First-principles data

manganese phosphide (MnP) (space group P6_3/mmc) | GGA-PBE (remark: not the ground state) | average DOS within approximately ±0.2 eV of the Fermi level 0.792 states/eV per atom | Fermi-surface average of vF 3.179 10⁵ m/s | spin polarisation of the electronic states near the Fermi level 4.18 % | maximum site-projected spin moment 1.429 μB; vs expt.: MnP (Pnma): ordered moment = 1.3 μB (for Mn)
Co6PtNi (space group P-6m2) | WC | average DOS within approximately ±0.2 eV of the Fermi level 0.691 states/eV per atom | spin polarisation of the electronic states near the Fermi level -49.80 % | maximum site-projected spin moment 1.730 μB
Ba2CuTeSe6 (space group I4/m) | GGA-PBEsol | average DOS within approximately ±0.2 eV of the Fermi level 0.241 states/eV per atom | Voigt–Reuss–Hill shear modulus 13.92 GPa | Young's modulus (Voigt–Reuss–Hill average) 37.87 GPa | C11 92.32 GPa | C12 68.24 GPa | C13 14.68 GPa
Nb2AsP (space group Imm2), +2% biaxial strain in the (001) plane, other dimensions held | RPBE (remark: doubtful) | average DOS within approximately ±0.2 eV of the Fermi level 0.211 states/eV per atom
Fe3AlH (space group Pm-3m), ε_[110] = -0.8%, uniaxial | LDA | average DOS within approximately ±0.2 eV of the Fermi level 0.986 states/eV per atom | spin polarisation of the electronic states near the Fermi level -57.50 % | maximum site-projected spin moment 1.980 μB
Hf3C2 (space group P6_3/mmc) | GGA-PBEsol | average DOS within approximately ±0.2 eV of the Fermi level 0.244 states/eV per atom
Co2Ni2As3P (space group Pmm2), pressure: 20 GPa | rev-vdW-DF2 | average DOS within approximately ±0.2 eV of the Fermi level 0.539 states/eV per atom
NiAg3Al3 (space group Cm) | GGA-PBEsol | average DOS within approximately ±0.2 eV of the Fermi level 0.237 states/eV per atom
Zr3Sn (space group Fm-3m), on the lattice of Ti3Sn | GGA-PBEsol | average DOS within approximately ±0.2 eV of the Fermi level 0.996 states/eV per atom | Fermi-surface average of vF 3.302 10⁵ m/s
TiTaGe4 (space group F222) | GGA-PBEsol | average DOS within approximately ±0.2 eV of the Fermi level 0.326 states/eV per atom
MgSnO2 (space group P3m1), constrained to the MgZnO2 lattice | vdW-DF-cx | average DOS within approximately ±0.2 eV of the Fermi level 0.089 states/eV per atom
Nb6CN2 (space group P-3m1) | GGA-PBEsol (remark: doubtful: the average over energy may be far from the value at the Fermi level itself, and can even change the other way) | average DOS within approximately ±0.2 eV of the Fermi level 0.415 states/eV per atom